* YGe (space group P21/m): PBEsol volume 22.0 Å³/atom
* Li₂CdGeSe₂Te₂ (space group Fmm2, no. 42), +2% (010) biaxial strain: PET-OMat-S+D3(BJ) (machine-learned potential) volume 27.4 Å³/atom
* V2TaSn (space group Cmcm): PBEsol volume 15.9 Å³/atom
* AlB2-type CrB2 (space group P6/mmm): HSE06 volume 7.9 Å³/atom [experiment: volume = 7.82 Å³/atom (diffraction)]